Calculated properties

TASK run on CdInSbSe (R3m) finished: calculated band gap = 0.73 eV
HSEsol run on Ta2Mo2GeSi (P4mm) finished: calculated band gap = 0.00 eV
DSH run on K₆Au₂SeS₃ (R3) finished: calculated band gap = 4.62 eV
hybrid DFT (HSE06) run on La₂RhNi₂ (Immm) finished: calculated band gap = 0.00 eV
r2SCANh run on Cs₂AgTlCl₄F₂ (I4/mmm) finished: calculated band gap = 1.37 eV
hybrid DFT (HSE06) run on Ir₂Ni (Immm) finished: calculated band gap = 0.00 eV
DFT (r2SCAN) run on Nb8Pd (I4/mmm) finished: calculated band gap = 0.00 eV
TM run on AlGaS5 (I-4) finished: calculated band gap = 2.14 eV
DFT (PBEsol) run on CuAgZnSiTe₄ (I-4) (remark: doubtful: the gap is so narrow that the bands may be crossed or inverted) finished: calculated band gap = 0.11 eV
PBEsol+D3 run on ClF3 (Cmc21) finished: calculated band gap = 2.18 eV
TASK run on YLuPBiO₈ (I-4m2) finished: calculated band gap = 2.16 eV
HISS run on Pd₄SnBi (F-43m), using the Ag₄SnBi cell parameters finished: calculated band gap = 0.00 eV
hybrid DFT (HSE06) run on D022 TaPd₃, +3.6% uniaxial deformation along [100] finished: calculated band gap = 0.00 eV
GW (G0W0@HSE06) run on Mg₆GeO₈ (Fm-3m), at 12 GPa finished: calculated band gap = 8.11 eV
M05-2X run on LaAuSe₂ (C2/m) finished: calculated band gap = 4.33 eV
hybrid DFT (HSE06) run on ordered GaP₀.₇₅As₀.₂₅ (P3m1) finished: calculated band gap = 1.82 eV; vs measured: GaP0.75As0.25 (alloy, F-43m): band gap = 2.12 eV (300 K, indirect, single-crystal epitaxial film, optical measurement)
DFT (PBEsol) run on IrPdAl₄ (C2/m) finished: calculated band gap = 0.00 eV
B3PW91 run on tantalum pentoxide (Cmmm) finished: calculated band gap = 3.86 eV; vs measured: Ta2O5 (phase not stated): band gap = 4.2 eV (300 K)
hybrid DFT (HSE06) run on BaSrAgBi (F-43m) finished: calculated band gap = 0.25 eV
PBE0 run on ordered Sc₀.₅In₀.₅N (Amm2) finished: calculated band gap = 2.54 eV
hybrid DFT (HSE06) run on tetragonal yttrium oxyfluoride (P4/nmm), +4.5% [110]/[001] shear strain finished: calculated band gap = 6.64 eV; vs measured: unstrained YOF (R-3m): band gap = 7.2 eV (powder)
TASK run on ordered In₀.₂Ga₀.₈Sb (Imm2) finished: calculated band gap = 0.52 eV
DFT (PBEsol) run on WMoSn (I4/mmm), +1% biaxial strain parallel to (001) finished: calculated band gap = 0.00 eV
evGW@r2SCAN run on RbBeBr₂Cl (Cmc2₁) finished: calculated band gap = 7.92 eV
DFT (PBEsol) run on Sc3FeO (Pm-3m), -1% biaxial strain in the (111) plane finished: calculated band gap = 0.00 eV
DFT (PBEsol) run on HgGa₄P₄S (R3m) finished: calculated band gap = 1.17 eV
r2SCAN+D4 run on Cs₅H₃F₂ (C2/m), -1.2% biaxial strain parallel to (001) finished: calculated band gap = 3.24 eV
HISS+SOC run on LiCaRuGa₃ (R3m), +1.5% biaxial strain parallel to (0001) finished: calculated band gap = 0.00 eV
DFT (LDA) run on anatase HfO2 (I41/amd), +2% uniaxial strain along [001], other dimensions held finished: calculated band gap = 4.29 eV; vs measured: unstrained HfO2 (phase not stated): band gap = 6.07 eV
OFR2 run on Cs2TlInF6 (Fm-3m) finished: calculated band gap = 3.97 eV
RS-DDH run on Hf₂TiS₅Se (Cm) finished: calculated band gap = 1.05 eV
GW (G0W0@PBE) run on GaAl3N4 (R3m), +2% biaxial strain in the (0001) plane finished: calculated band gap = 4.14 eV; vs measured: Al0.75Ga0.25N (alloy, wurtzite, P63mc): band gap = 5.25 eV (film, 300 K, deep-UV photoluminescence)